First-principles data

LDA predicts that tetragonal Sn2CGe in P-4m2, #115 has a V/N of 20.6 A^3/atom. BLYP predicts that cubic Re3Si in Pm-3n, #223 has a V/N of 15.1 A^3/atom. PBE predicts that cubic Mo (molybdenum) in Im-3m, #229 has a V/N of 15.8 A^3/atom. Experiment gives it a volume of 15.58 Å³/atom (diffraction). PBEsol gives tetragonal BaCaRuO4 in I4mm, #107 a V/N of 13.6 A^3/atom. LDA gives hexagonal GaSe (gallium(II) selenide) in P6_3/mmc, #194 (+2% biaxial strain parallel to (11-20)) a V/N of 20.2 A^3/atom. As measured, unstrained GaSe (P-6m2) has a volume of 24.14 Å³/atom (diffraction). CHGNet 0.3.0 (machine-learned potential) predicts that cubic CaAu5 in F-43m, #216 (-1% biaxial strain parallel to (111)) has a V/N of 20.3 A^3/atom. PBE+U gives monoclinic RbKNiO2 in C2/c, #15 a V/N of 19.4 A^3/atom. PBE gives orthorhombic MgSiO3 (magnesium metasilicate) in Ibam, #72 a V/N of 14.4 A^3/atom. When MgSiO3 (Pbca) is measured, the volume is 10.42 Å³/atom (diffraction). LDA predicts that monoclinic Ru2Rh in C2/c, #15 has a V/N of 13.1 A^3/atom. r2SCAN predicts that SnSi13 in R3 has a V/N of 21.0 A^3/atom. PBEsol predicts that tetragonal Ta4N5 in I4/m, #87 (-2% biaxial strain parallel to (110)) has a V/N of 10.7 A^3/atom. PET-OMat-S (machine-learned potential) gives tetragonal zinc difluoride (ε_[001] = -3%, uniaxial) a V/N of 12.2 A^3/atom. In experiments on unstrained ZnF2 (P42/mnm), the volume is 11.56 Å³/atom (293 K, diffraction).